According to evGW@r2SCAN, NbVO5 [P4/nmm] (uniaxial [001] strain of +2%) has a calculated minimum vertical band gap of 4.116 eV.
According to HSE06+D3(BJ), rock-salt HgS has a ΔE_f of -0.2 eV atom⁻¹. When HgS (P3121) is measured, the formation enthalpy is -0.302 eV/atom (298 K, red form).
According to DFT (r2SCAN), BaMgAsH [P4/nmm] has a ΔE_f of -1.0 eV atom⁻¹.
At the DFT (r2SCAN) level, MnOs6Ga6 [Immm] shows a DOS near E_F (about ±0.4 eV) of 0.652 states/eV per atom, an electron spin polarization in an energy window around E_F of 13.63 % and a largest single-site spin moment (m_max) of 4.307 μB.
At the DFT (PBEsol) level, orthorhombic ZnGeN2 shows a cell volume per atom of 11 Å^3/atom. As measured, it has a volume of 11.40 Å³/atom (diffraction).
At the r2SCAN+SOC level, NiAs-type TiTe [P63/mmc] shows a DOS near E_F (about ±0.2 eV) of 0.739 states/eV per atom and a Fermi-surface average of v_F of 2.072 10⁵ m/s.
At the DFT (r2SCAN) level, CdZn5SSe5 [P3m1] (under uniaxial strain of -2.4% in the [11-20] direction, other dimensions fixed) shows a calculated band-gap energy of 1.8 eV.
According to hybrid DFT (HSE06), MgZrTe2 [P63/mmc] (at 1 GPa) has a calculated minimum vertical band gap of 0.703 eV and a hole effective mass (harmonic mean over directions) of 0.634 m_e.